Crystal	Space group	Case	observed	Functional	Volume per atom [Å3/atom]
zinc gallium aluminum telluride ZnGaAlTe4	No. 82	-	-	r2SCAN+rVV10	30.3
lithium chromium selenide LiCrSe2	No. 194	-	-	r2SCAN meta-GGA	19.2
EuMg2Si2	P4/mmm	-	-	r2SCAN meta-GGA	21.5
Co-Ni-Be compound CoNiBe2	No. 225	-	-	r2SCAN meta-GGA	8.5
RbBa2Ta3O10	P4/mmm	-	-	r2SCAN meta-GGA	15.4
TlSnBr3	R3	-	-	r2SCAN+rVV10	38.7
rubidium silver oxide Rb3AgO2	No. 72	-	Rb3AgO2 (P212121): volume = 24.55 Å³/atom (diffraction)	r2SCAN meta-GGA	23.9
rubidium thallium aluminum fluoride Rb2Tl2Al3F13	No. 11	-	-	r2SCAN+rVV10	15.5
lithium rhodium germanide LiRh2Ge	No. 225	-	-	r2SCAN meta-GGA	12.6
mercury gold sulfide HgAu2S2	No. 19	-	-	r2SCAN+rVV10	22.8
lithium lanthanum carbide Li4La5C2	No. 139	-	-	r2SCAN+rVV10	24.1
scandium manganese silicide ScMn2Si2	No. 139	-	-	r2SCAN meta-GGA	14.7
AgTiBS4	Cmcm	-	-	r2SCAN meta-GGA	17.3
magnesium beryllium oxide MgBe2O3	No. 36	-	-	HSE06 hybrid DFT	8.1
thallium rhodium tin sulfide TlRhSn2S6	No. 12	-	-	r2SCAN+rVV10	25.6
scandium iron rhodium germanide ScFeRhGe	No. 216	non-spin-polarized	-	r2SCAN meta-GGA	13.8